DFT results

We ran PBEsol on NaYSe2 in R-3m and found that its bulk modulus is 41 GPa.
We ran PBEsol on VWCO in R3m and found that its formation energy is -0.74 eV/atom.
In experiments on Tc (P63/mmc), the volume is 14.30 Å³/atom (diffraction). When Tc in Fm-3m is calculated with PET-OMAD-S (machine-learned potential), the volume is 14.1 Å³/atom.
Experimentally, unstrained BAs (F-43m) has a volume of 13.63 Å³/atom (diffraction). When cubic BAs (+3.6% uniaxial strain along [111]) is calculated with PET-MAD-S 1.6 (machine-learned potential), the volume is 14.1 Å³/atom.